Simulation summary

alpha-WCl6 / revPBE (remark: it relaxed far from the starting structure) / formation enthalpy: -0.9 eV/atom; vs measured: formation enthalpy -593.7 kJ/mol (298.15 K)
tetragonal VEuO4 [No. 141] / PBE0 / formation enthalpy: -2.9 eV/atom
tetragonal RbH2PO4 / r2SCANh / formation enthalpy: -2.0 eV/atom; vs measured: formation enthalpy -1562.9 kJ/mol (298 K)
Ba2V2Te2O11 [P21/m] / BEEF-vdW / formation enthalpy: -2.2 eV/atom
trigonal ZrLi2F6 / optB88-vdW / formation enthalpy: -3.6 eV/atom
CoBr2 [P-3m1] / BLYP (remark: it relaxed far from the starting structure) / formation enthalpy: -0.4 eV/atom; vs measured: formation enthalpy -55 kcal/mol, or -0.795 eV/atom (298 K)
tetragonal ThOSe [No. 129] / HSE06+D3 / formation enthalpy: -3.2 eV/atom
wolframite-type NbInO4 / B3LYP / formation enthalpy: -2.5 eV/atom
Li2WO4 [R-3] / BEEF-vdW / formation enthalpy: -2.3 eV/atom; vs measured: formation enthalpy -2.375 eV/atom (trigonal)
cubic Pd3Gd [No. 221] / DFT-LDA / formation enthalpy: -0.9 eV/atom; vs measured: formation enthalpy -319 kJ/mol, or -0.826 eV/atom (powder, direct synthesis calorimetry)
cubic Pd3Li2B [No. 212] / HSE06+D3 / formation enthalpy: -0.5 eV/atom
orthorhombic Bi2Sr2O5 [No. 62] / DFT (PBE) / formation enthalpy: -2.0 eV/atom
tetragonal SnGa4Ba4Se12 [No. 114] / DFT (PBE) / formation enthalpy: -1.2 eV/atom
Li2B4O7 [I41cd] / PBE+D3 / formation enthalpy: -2.5 eV/atom; vs measured: formation enthalpy -3374.4 kJ/mol (tetragonal, 298 K)
iseite (Mo3Mn2O8) / PBE0 / formation enthalpy: -2.0 eV/atom
monoclinic TeCl4 [No. 15] / HSE06, corrected for spin-orbit coupling (remark: it relaxed far from the starting structure) / formation enthalpy: -0.6 eV/atom; vs measured: formation enthalpy -326.4 kJ/mol (298 K)